Task: estimate the DFT (PBEsol) result for Al1 As1 In2 N4 in I4̄.
Answer: atomic volume 14 Å3/atom

Experimentally, Ag (P63/mmc) has a volume of 18.04 Å³/atom (diffraction).
Task: estimate the PET-OMAD-S (machine-learned potential) result for 4H-metallic silver.
Answer: atomic volume 17 Å3/atom

Q: What does DFT (PBE) give for an atomically thin sheet of Hf1 Se5 Te1 Zr2?
A: The electron affinity χ is 5.0 eV.

Task: estimate the PET-OMAD-S+D3(BJ) (machine-learned potential) result for As2 In5 P3 in I4̄m2 (remark: without LO-TO splitting).
Answer: ω_max(Γ) 328 cm^-1